First-principles data

With DFT-r2SCAN, we obtain for the (1 0 0) face of tetragonal NiCoLaP₂ in I-4m2 (5.7 Å thick film) a surface energy σ of 1.49 J/m^2.

Calculations on tetragonal BiIn₂Pd₈ in P4/mmm with HSEsol yield an electronic DOS in a window of about ±0.4 eV centered on the Fermi energy of 0.231 states/eV per atom.

With GAM, we obtain for the (1 0 0) face of tetragonal InPt₂U₂ in P4₂/mnm (14.8 Å thick film) a computed bandgap of 0.00 eV. In the lab, bulk InPt2U2 (P42/mnm) shows a band gap of 0 eV (metallic, no gap).

With DFT-PBEsol, we obtain for the (1 1 0) face of orthorhombic VTiO₄ in Pmma (6.6 Å thick film) an electronic DOS in a window of about ±0.2 eV centered on the Fermi energy of 0.297 states/eV per atom, a spin polarisation in the vicinity of the Fermi level of 87.22 % and a highest spin moment of any atom of 1.224 μB.

Calculations on rhombohedral AgNO₃ in R-3c with DFT-HSE06 yield a computed widest DOS gap near the Fermi level E_F of 3.647 eV and a computed energy of the lowest unoccupied state relative to the highest occupied state of 3.647 eV.

With vdW-DF2, we obtain for a S atom occupying a Br lattice site in trigonal CdScCsBr₆ in P312 (1/18 substitution) a total spin magnetic moment of the cell of 1.001 μB and a highest spin moment of any atom of 0.491 μB.

With DFT-r2SCAN, we obtain for C15 Pt₂Ce an electronic DOS in a window of about ±0.4 eV centered on the Fermi energy of 0.905 states/eV per atom, a spin polarisation in the vicinity of the Fermi level of 47.20 % and a highest spin moment of any atom of 0.966 μB.

With DFT-PBEsol, we obtain for a neutral O-site vacancy (site 7 of 8) in monoclinic In₂Cd₃GeO₈ in Cm (28-atom cell, chemical potentials of the pure elements) an E_f of 2.76 eV.

With DFT-r2SCAN, we obtain for rocksaline MoMgN₂ an a-axis length of 2.909 Å, a unit-cell parameter c of 10.53 Å, a density of 6.382 g/cm3, an average nearest-neighbor distance of 2.126 Å and a separation of the closest pair of atoms of 2.118 Å. Measurements on MoMgN2 (P63/mmc) find a = 2.911, c = 10.55 Å (298 K, diffraction).

Calculations on rhombohedral SrSbO₃ in R3 with DFT-PBEsol yield a density of 5.576 g/cm3, an average nearest-neighbor distance of 2.130 Å, an a-axis length of 5.822 Å, a unit-cell parameter c of 15.67 Å and a mean bond length at the Sb site for 6-fold coordination of 2.169 Å.

Calculations on monoclinic BiSnPd₂In in C2/m with PET-OMat-S (machine-learned potential) yield a VRH shear modulus G of 20.88 GPa, a modulus of elasticity (Hill average) of 57.47 GPa, a ν_VRH of 0.376, a polycrystalline longitudinal sound velocity of 3.347 km s⁻¹, an aggregate shear-wave velocity V_S of 1.492 km s⁻¹ and a Debye temperature from elastic constants of 175.7 K.

Calculations on the (001) surface of ScFe4As2 in P42/mnm (9.3 Å film) with DFT-PBEsol yield a surface energy σ of 2.11 J/m^2.

Calculations on the (0 0 1) face of trirutile Ta₂ZnO₆ (13.7 Å thick film) with OFR2 (remark: doubtful: it includes the strain energy of another functional's geometry) yield a surface energy σ of 2.12 J/m^2.

With DFT-r2SCAN, we obtain for a neutral Pd-site vacancy (next to 11 Au and 1 Pd) in orthorhombic Au₁₃Pd₃ in Amm2 (Pd-rich case, periodic cell with 32 atoms) an E_f of 0.94 eV.

Calculations on a neutral As-site vacancy in orthorhombic Al₂GaAs₂Sb in Imm2 (30-atom cell, chemical potentials of the pure elements) with DFT-r2SCAN yield an E_f of 4.27 eV.

With DFT-r2SCAN, we obtain for a F atom occupying an O lattice site (site 1 of 3) in orthorhombic MnLi₃O₄ in Pmn2₁ (x_F = 12.5%) a total spin magnetic moment of the cell of 5 μB and a highest spin moment of any atom of 2.427 μB.

With LAK, we obtain for cubic Al₄ScLa in F-43m an electronic DOS in a window of about ±0.4 eV centered on the Fermi energy of 0.542 states/eV per atom.

With DFT-HSE06, we obtain for the (1 0 0) face of tetragonal Ag₂Zr in I4/mmm (5.3 Å thick film) (remark: doubtful) an electronic DOS in a window of about ±0.2 eV centered on the Fermi energy of 0.462 states/eV per atom.

With DFT-PBEsol, we obtain for FeCo4Al3 in P4/mmm an aggregate shear-wave velocity V_S of 3.968 km s⁻¹ and a Debye temperature from elastic constants of 586.9 K.

With vdW-DF-C09, we obtain for a sheet of InCrS3 a highest spin moment of any atom of 3.071 μB.

With BLYP, we obtain for tetragonal GaInYLa in P4mm an electronic DOS in a window of about ±0.2 eV centered on the Fermi energy of 0.667 states/eV per atom and a Fermi velocity averaged over the Fermi surface of 3.455 10⁵ m/s.

With DFT-PBEsol, we obtain for a neutral Te interstitial in trigonal Te in P3121 (27-atom cell, from the pure elements) (remark: doubtful) an E_f of 2.09 eV.

With DFT-PBEsol, we obtain for the (100) surface of PuOBr in P4/nmm (8.1 Å film) an average nearest-neighbor distance of 2.469 Å, a geometric slab thickness excluding atomic radii of 5.806 Å and a separation of the closest pair of atoms of 2.150 Å.

Calculations on the (0 0 1) face of tetragonal Pt₂Ru in I4/mmm (11.7 Å thick film) with rev-vdW-DF2 yield an electronic DOS in a window of about ±0.2 eV centered on the Fermi energy of 1.318 states/eV per atom.